Calculated properties

At the DFT (PBEsol) level, Ge2SSe [P4/nmm] shows a formation energy per atom of -0.25 eV/atom.
At the r2SCAN meta-GGA level, Ti2Si4C5 [R-3m] shows an average DOS within approximately ±0.4 eV of the Fermi level of 0.223 states/eV per atom.
According to DFT-LDA, Pb2SnTiO6 [R3m] (remark: doubtful: it includes the strain energy of another functional's geometry) has a formation energy per atom of -2.12 eV/atom.
According to DFT (PBEsol), Al3PAs2 [Imm2] (+1% uniaxial strain along [010]) has a mean atomic volume of 22.1 A^3/atom.
At the DFT (PBE) level, Sr2BiH [P4/mmm] (remark: doubtful: differences from other cells or methods may come from unequal k-meshes, smearings or other settings) shows a Hill shear modulus of 21.20 GPa, an isotropic Young's modulus in the Voigt–Reuss–Hill (VRH) scheme of 51.11 GPa, an elastic modulus C11 of 56.85 GPa, an elastic modulus C12 of 20.74 GPa, an elastic modulus C13 of 10.03 GPa and an elastic modulus C33 of 65.10 GPa.
At the DFT (PBEsol) level, a nanosheet of GaTe (+1% uniaxial strain in its plane, at right angles to a shortest lattice vector) shows a hole effective mass m_h* harmonically averaged over directions of 0.322 m₀, a ΔE vs. the undeformed cell of 0.339 meV/atom and a σ_2D (uniaxial, tensile positive) of 0.358 N/m.
According to PBE+U, KCuVO3 [C2/c] has a highest spin moment of any atom of 1.060 μ_B.
At the GW (G₀W₀@PBE) level, ordered Ga0.75Al0.25N [Pm] (+2.4% uniaxial strain along [010]) shows a computed bandgap energy of 3.54 eV. As measured, Ga0.75Al0.25N (alloy, amorphous) has an optical gap of 4.1 eV (film, from transmission cutoff near 300 nm, UV-visible transmission).
At the GFN1-xTB (tight binding) level, ordered In0.5Ga0.5N [Cm] (+1.5% uniaxial strain along [010], other dimensions held) shows a ΔE vs. the undeformed cell of 1.441 meV/atom and an applied uniaxial stress (σ > 0 for tension) of 2.038 GPa.
At the SevenNet-l3i5 (machine-learned potential) level, BePbSeS [Pmm2] shows a lowest q = 0 optical phonon frequency ν_opt (minus sign if imaginary) of 58.13 cm^-1.
At the revTPSS level, YSbTe4 [P-6m2] (at 1.5 GPa) shows a computed bandgap energy of 0.00 eV.
According to DFT-LDA, Ir2Co5Ni [C2/m] has an average DOS within approximately ±0.2 eV of the Fermi level of 1.405 states/eV per atom, a spin polarization around the Fermi energy of -14.73 % and a highest spin moment of any atom of 1.594 μ_B.
According to rVV10, SnHgSeTe [Pm] (-0.8% biaxial strain in the (100) plane) has a ΔE vs. the undeformed cell of 0.578 meV/atom and a mean in-plane stress σ_∥ (positive = tensile) of -0.367 GPa.
According to GW (G₀W₀@PBE), tetragonal perovskite PbTiO3 has a computed E_g^dir of 4.433 eV.
According to HSEsol, Sc2O3 [R-3] has a computed bandgap energy of 5.90 eV. Experimentally, Sc2O3 (Ia-3) has an optical gap of 5.65 eV (polycrystal, Tauc analysis of the UV absorption edge).
At the DFT (PBE) level, SnF2 [P42/mnm] shows an average distance from each atom to its closest neighbor of 2.404 Å, an a-axis lattice constant of 5.552 Å, a cell length c of 3.855 Å and a shortest Sn–X distance (X any atom) of 2.404 Å.